DFT results

Formula	Space group	Case	Method	Volume [Å³/atom]	measured
RhRu4	R-3m, rhombohedral	-	DFT-PBEsol	13	-
Cu2InAlO4	P-3m1	-	DFT-r2SCAN	12	-
CoGeNi	P3m1, trigonal	-	DFT-PBE	12	-
rocksalt BiLu	Fm-3m, cubic	uniaxial [111] strain of +1.6%	WC	29	-
Gd3InO6	R-3, rhombohedral	-	PBE+U	16	-
Ba2O6ScTa	P4/mmm, tetragonal	-	DFT-PBE	14	-
Cu4InY	F-43m, cubic	-	PET-OMat-S (machine-learned potential)	16	-
ordered Mg0.75Zn0.25O	Pm-3m, cubic	-	DFT-PBE	10	-
LiCuHBr	R3m	-	DFT-PBE	17	-
C3PbSi2	I-4m2, tetragonal	-	DFT-PBEsol	13	-
F8MgMn3	Immm, orthorhombic	-	DFT-PBE	13	-
Ba2LaNbO6	C2/m, monoclinic	biaxial ε∥ = -2.4%, (001) plane	DFT-r2SCAN	16	unstrained Ba2LaNbO6 (C2/m): volume 16.10 Å³/atom (diffraction)
GaO3Sc	P63/mmc, hexagonal	biaxial ε∥ = +2%, (0001) plane	DFT-PBEsol	11	-
Hf2W2AlC3	P-3m1	+1.5% biaxial strain in the (0001) plane	DFT-r2SCAN	13	-
MgZr2O5	Cmcm	-0.75% biaxial strain in the (001) plane	rigid-ion Morse (force field)	14	-
Ag	R-3m, rhombohedral	-	MACE-MPA-0 (machine-learned potential)	18	Ag (Fm-3m): volume 17.06 Å³/atom (diffraction)
B3 AlP	-	-	DFT (LDA)	20	-
C6Si5Sn	C2, monoclinic	-	DFT (LDA)	11	-
Ge2N4Si	P21/m, monoclinic	biaxial ε∥ = +1%, (001) plane	DFT-r2SCAN	12	-
Ag3CoNi2	Cm, monoclinic	-	DFT-PBEsol	14	-
NaLaO2	I41/amd	-	PBEsol+U	16	-
L1₁-ordered CuPt	-	uniaxial [0001] strain of +1%	DFT-PBE	14	-
Ti3Al	P63/mmc	+0.5% uniaxial strain along [0001]	r2SCAN+rVV10	16	unstrained Ti3Al (P63/mmc): volume 16.72 Å³/atom (300 K, diffraction)
anti-CdI2-type Ag2O	-	uniaxial [11-20] strain of +1%	DFT-PBEsol	14	unstrained Ag2O (Pn-3m): volume 17.50 Å³/atom (diffraction)